Simulation summary

CrSe3Tb [Pnma, orthorhombic]; DFT-HSE06 (remark: 4f levels left out); calculated band gap 0.67 eV
SrRhSi [P4/nmm]; r2SCAN+rVV10; crystallographic density Dx 4.99 g/cm3; ΔE vs. competing phases -15 meV/atom; cohesion energy 5.03 eV per atom; density of states at the Fermi level 0.43 per eV per atom
α-GeSe [Pnma, orthorhombic]; DFT-HSE06; calculated minimum direct band gap 0.33 eV; vs lab value: smallest direct gap 1.15 eV (single crystal, room-temperature absorption)
Cu3I25Y6 [Cm, monoclinic], gap: HSE06, wavelength: 589, thickness: 500; an independent-particle absorption spectrum (r2SCAN+rVV10, shifted to HSE06's gap); calculated absorption onset offset E_onset − Eg 0.36 eV; n(589 nm) 2.31; birefringence at 589 nm 0.358